DFT (PBEsol) gives α-cristobalite SiO2 (-1% uniaxial deformation along [110]) a computed Eg^dir of 5.545 eV. As measured, unstrained SiO2 (P42/mnm) has an optical gap of 8.75 eV (single crystal, 290 K, optical absorption threshold).